DFT results

1. wurtzite-derived Mg₂PN₃, -0.75% axial strain in the [001] direction: N12 volume 10.4 Å3/atom; vs experimental value: unstrained Mg2PN3 (Cmc21): volume 10.87 Å³/atom (diffraction)
2. La₂YMn₄Sn₄ (Immm): r2SCAN meta-GGA (remark: not the ground state) volume 24.2 Å3/atom
3. ZnGeO₃ (R32): r2SCAN+rVV10 volume 9.7 Å3/atom
4. A15 Nb₃Au, (111) in-plane biaxial strain of -3%: r2SCAN meta-GGA volume 17.4 Å3/atom; vs experimental value: unstrained Nb3Au (Pm-3n): volume 17.56 Å³/atom (diffraction)
5. Ba₂SrAu (Pmmn): PET-OMat-S (machine-learned potential) volume 48.8 Å3/atom
6. Cs₂ZnSnTeSe₃ (Cm): MACE-MPA-0 (machine-learned potential) volume 36.6 Å3/atom
7. C₃H₁₂AlN (R3m), (112̄0) in-plane biaxial strain of +1.2%: DFT-LDA volume 8.4 Å3/atom
8. Mg₂Sc₂Pd₃Pt₉ (Cm), Cm atomic arrangement with 42% mixed pairs: PET-OMAD-S (machine-learned potential) volume 15.1 Å3/atom
9. Ta₃Pd₂ (I4/mmm), (100) in-plane biaxial strain of -3%: EAM (force field) volume 17.0 Å3/atom
10. Zn₃InAlSe₆ (R3): DFT (PBEsol) volume 24.2 Å3/atom
11. Co₈Rh₃ (C2/m): SevenNet-0 (machine-learned potential) volume 11.7 Å3/atom
12. Cd₃HfSe₂Br₆ (P2₁/c): PET-OMat-S (machine-learned potential) volume 33.0 Å3/atom
13. zircon-type ScVO₄ (I4₁/amd), (110) in-plane biaxial strain of -1.5%: r2SCAN meta-GGA volume 11.7 Å3/atom; vs experimental value: unstrained ScVO4 (I41/amd): volume 11.79 Å³/atom (296 K, diffraction)
14. Cu₂ZnPbS₄ (I4̄2m): DFT (PBEsol) (remark: doubtful: it relaxed to a cell whose proportions differ from the given one's by over 8%) volume 20.2 Å3/atom
15. In3GaAl2As6 (C222): DFT (PBEsol) volume 25.4 Å3/atom
16. ZrSiS4 (I41/amd), at 1 GPa: r2SCAN meta-GGA volume 21.0 Å3/atom
17. FePd₈ (I4/mmm), spins antiparallel between neighbouring (110) planes: DFT (PBEsol) volume 14.3 Å3/atom
18. Ga₅Al₃PSb₇ (Pmm2): PET-OMAD-S (machine-learned potential) volume 27.5 Å3/atom
19. La3Pt3Bi4 (I-43d), -1% biaxial strain in the (001) plane: DFT (PBEsol) volume 25.6 Å3/atom
20. Co₃Si (P6₃/mmc), +1% axial strain in the [0001] direction: DFT (PBEsol) volume 10.2 Å3/atom
21. InGaO₃ (Cmc2₁), (010) in-plane biaxial strain of +2%: rev-vdW-DF2 volume 12.9 Å3/atom; vs experimental value: unstrained InGaO3 (P63/mmc): volume 11.42 Å³/atom (diffraction)
22. Ga₂Al₄N₃P₃ (Cm), (100) in-plane biaxial strain of +1%: HSE06 hybrid DFT volume 15.2 Å3/atom
23. Ge₂S₃H₂ (R3̄), (0001) in-plane biaxial strain of +1.5%: rev-vdW-DF2 volume 20.8 Å3/atom
24. B11 TiAu (P4/nmm), (001) in-plane biaxial strain of -1%: PET-OMat-S (machine-learned potential) volume 17.0 Å3/atom; vs experimental value: unstrained TiAu (Pm-3m): volume 17.23 Å³/atom (diffraction)
25. BiMnO3 (C2/c), spins alternating (100) planes: DFT (PBEsol) volume 11.8 Å3/atom
26. NaBaAgSnS4 (I-4): HSE06 hybrid DFT volume 25.9 Å3/atom
27. Pd₅Ag (C2/m), (001) in-plane biaxial strain of +2%: DFT-LDA volume 14.7 Å3/atom
28. Ga₂AlP₃ (Cm), (010) in-plane biaxial strain of -1%: GFN1-xTB (tight binding) volume 21.8 Å3/atom
29. BeZnSeTe (Ima2): PET-OMAD-S (machine-learned potential) volume 22.2 Å3/atom
30. Eu2BiSb2 (Immm), -1% uniaxial strain along [010]: PET-OMat-S (machine-learned potential) volume 31.9 Å3/atom
31. Zn₄S₃Te (R3m), at 2 GPa: Stillinger-Weber (force field) volume 21.8 Å3/atom
32. ZnGeP₂ (Fdd2): r2SCAN meta-GGA volume 19.9 Å3/atom; vs experimental value: ZnGeP2 (I-42d): volume 20.05 Å³/atom (diffraction)